Task: estimate the DFT-PBEsol result for HfZrTi2Nb4Ge4 [Amm2] (+2% uniaxial strain along [100]).
Answer: volume per atom 17.5 Å³/atom

Task: estimate the HSE06+D3(BJ) result for triclinic C8H8OS2 [P-1, no. 2] (remark: doubtful: the cell isn't fully relaxed).
Answer: volume per atom 10.3 Å³/atom
In experiments on it, the volume is 10.56 Å³/atom (123 K, diffraction).

Task: estimate the PET-MAD-S 1.6+D3(BJ) (machine-learned potential) result for monoclinic C2I4O2Pt2 [C2/c, no. 15] (biaxially strained by -2.25% in the (001) plane).
Answer: volume per atom 27.7 Å³/atom

Task: estimate the DFT-HSE06 result for K2NiCl5 [I4mm].
Answer: volume per atom 28.6 Å³/atom

Task: estimate the DFT-r2SCAN result for monoclinic CuLa4O7 [C2/m, no. 12].
Answer: volume per atom 15.1 Å³/atom

Task: estimate the GFN1-xTB (tight binding) result for rhombohedral Ni2CoRuSi8 [R-3m, no. 166] (under an applied pressure of 6 GPa).
Answer: volume per atom 14.2 Å³/atom

Task: estimate the DFT-r2SCAN result for AgYPo2 [R-3m].
Answer: volume per atom 31.5 Å³/atom

Task: estimate the PET-OMAD-S (machine-learned potential) result for tetragonal Mn4Si7 [P-4c2, no. 116] (uniaxial [001] strain of -1.6%).
Answer: volume per atom 11.5 Å³/atom
In experiments on unstrained Mn4Si7 (P-4c2), the volume is 12.12 Å³/atom (diffraction).

Task: estimate the DFT-r2SCAN result for orthorhombic Be4CdS3Te2 [Imm2, no. 44].
Answer: volume per atom 19.5 Å³/atom

Task: estimate the PBEsol+D3 result for LaGaO3 [Pm-3m].
Answer: volume per atom 11.7 Å³/atom
In experiments on LaGaO3 (Pnma), the volume is 11.74 Å³/atom (diffraction).

Q: What does DFT-PBEsol give for monoclinic In6NPAs4 [Pm, no. 6]?
A: The volume per atom is 25.2 Å³/atom.

Task: estimate the PET-OMat-S (machine-learned potential) result for IrRhNi4Al6 [I4mm].
Answer: volume per atom 12.7 Å³/atom

Task: estimate the PET-OMat-S (machine-learned potential) result for trigonal PbFe2Ba3O9 [P-3m1, no. 164].
Answer: volume per atom 14.1 Å³/atom

Q: What does DFT-PBEsol give for tetragonal InCo2Nb2 [P4/mbm, no. 127] (uniaxial [100] strain of -1.5%)?
A: The volume per atom is 14.8 Å³/atom.

Task: estimate the PET-OMat-S (machine-learned potential) result for tetragonal Al2V [I4/mmm, no. 139] (remark: not the ground state).
Answer: volume per atom 14.9 Å³/atom

Task: estimate the DFT-r2SCAN result for tetragonal Ag3Ba2Se2Te2 [I4/mmm, no. 139].
Answer: volume per atom 30.2 Å³/atom